HSE06 gives a neutral Al vacancy (site 2 of 2) in In3GaAl2P6 (Pm) (24-atom cell) (remark: doubtful: the moment doesn't fit the electron count, so bands are partly filled on this k-mesh) a calculated widest gap near the Fermi level of 1.184 eV, a calculated gap between filled and empty levels of 0.000 eV, a net spin moment of the cell of 1.25 μB and a largest spin moment on one atom of 0.334 μB.
HSE06 predicts that InBiO4 (#65) has a calculated widest gap near the Fermi level of 1.009 eV and a calculated gap between filled and empty levels of 0.983 eV.
r²SCAN+D3(BJ) gives Ba substituting for Cs in CsRb3Cu2P2 (#6) (1 in 4) a calculated widest gap near the Fermi level of 1.210 eV and a calculated gap between filled and empty levels of 0.000 eV.
HSE06 predicts that GeSb2Te4 (R3m) (remark: doubtful) has a calculated widest gap near the Fermi level of 0.583 eV and a calculated gap between filled and empty levels of 0.583 eV.
HSE06 gives lanthanum scandate (LaScO3) (#187) a calculated widest gap near the Fermi level of 2.866 eV and a calculated gap between filled and empty levels of 2.866 eV. Measurements on LaScO3 (Pnma) find a band gap of 6.0 eV (onset of optical conductivity).
GW (G0W0@r²SCAN) predicts that Si substituting for O (next to 1 In and 2 Ta) in monoclinic indium tantalate (1 in 16) (remark: doubtful) has a calculated widest gap near the Fermi level of 2.383 eV.
PBEsol predicts that a neutral Te-site vacancy (7-fold site) in Na2PtTe2 (#36) (30-atom cell) has a calculated widest gap near the Fermi level of 0.445 eV and a calculated gap between filled and empty levels of 0.445 eV.
mTASK predicts that CN (#58) has a calculated widest gap near the Fermi level of 4.616 eV and a calculated gap between filled and empty levels of 4.616 eV.
HSE06 predicts that Te substituting for Sb (next to 4 Al) in GaAl3Sb4 (Amm2) (1 in 16) has a calculated widest gap near the Fermi level of 1.131 eV and a calculated gap between filled and empty levels of 0.000 eV.
HISS gives N substituting for O (site 4 of 4) in LaTiP2O8 (#5) (1 in 32) (remark: doubtful) a calculated widest gap near the Fermi level of 3.867 eV.
WC gives zinc-blende ZnO a calculated widest gap near the Fermi level of 0.780 eV and a calculated gap between filled and empty levels of 0.780 eV. Measurements on it find a band gap of 3.27 eV (zinc blende).
r²SCAN+rVV10 gives In substituting for Tl in SrTl2O2 (R-3m) (1 in 14) a calculated widest gap near the Fermi level of 1.388 eV and a calculated gap between filled and empty levels of 1.388 eV.
DD-r²SCANH predicts that S substituting for F in LaInF6 (#225) (1 in 24) (remark: doubtful) has a calculated widest gap near the Fermi level of 6.066 eV.
HSE06 gives Ce substituting for Sc in wolframite-type scandium niobate (#13) (1 in 4) a calculated widest gap near the Fermi level of 3.306 eV, a calculated gap between filled and empty levels of 1.680 eV, a net spin moment of the cell of 1 μB and a largest spin moment on one atom of 0.968 μB. Experiment gives ScNbO4 (P2/c) an optical gap of 4.8 eV (from a fit with excitons, not a Tauc plot, at room temperature, by diffuse reflectance, on a powder).
r2SCAN predicts that Si substituting for As (site 3 of 8) in In5Al3As8 (R3m) (1 in 24) has a calculated widest gap near the Fermi level of 0.666 eV and a calculated gap between filled and empty levels of 0.000 eV.
r²SCANh gives Mg substituting for Ge in cristobalite-like GeSe2 (I-42d) (25% Mg) a calculated widest gap near the Fermi level of 1.600 eV and a calculated gap between filled and empty levels of 1.600 eV. Measurements on undoped GeSe2 (amorphous) find an optical gap of 2.18 eV (298 K, Tauc gap).
B3PW91 predicts that N substituting for C (site 4 of 8) in TiSi7C8 (#156) (12.5% N) has a calculated widest gap near the Fermi level of 0.452 eV and a calculated gap between filled and empty levels of 0.000 eV.
HSE06 predicts that Mg2Zn4S5N (Cm) (close pair) has a calculated widest gap near the Fermi level of 2.959 eV and a calculated gap between filled and empty levels of 0.000 eV.
WC gives a neutral Sn-site vacancy in SrSnS2 (#31) (32-atom cell) a calculated widest gap near the Fermi level of 0.268 eV and a calculated gap between filled and empty levels of 0.268 eV.
LDA gives a neutral O interstitial in orthorhombic CaHfO3 (Pnma) (40-atom cell) a calculated widest gap near the Fermi level of 4.005 eV and a calculated gap between filled and empty levels of 4.005 eV.
r2SCAN gives LiSeAsS (#8) a calculated widest gap near the Fermi level of 0.763 eV and a calculated gap between filled and empty levels of 0.763 eV.
GW (G0W0@PBEsol) gives ZnSnO3 (Pnc2) a calculated widest gap near the Fermi level of 2.335 eV and a calculated gap between filled and empty levels of 2.335 eV. Experimentally, ZnSnO3 (phase not stated) has a band gap of 3.5 eV (1e+20 carriers per cm³).
HSE06 gives Hf substituting for Lu in Lu2Si2O7 (C2/m) (1 in 6) a calculated widest gap near the Fermi level of 5.315 eV, a calculated gap between filled and empty levels of 0.932 eV and a net spin moment of the cell of 1 μB. Measurements on undoped Lu2Si2O7 (C2/m) find an optical gap of 7.15 eV (10 K, exciton peak in synchrotron VUV luminescence excitation).
PBEsol gives BaAg2SnS3Se (#1) (remark: doubtful) a calculated widest gap near the Fermi level of 0.246 eV.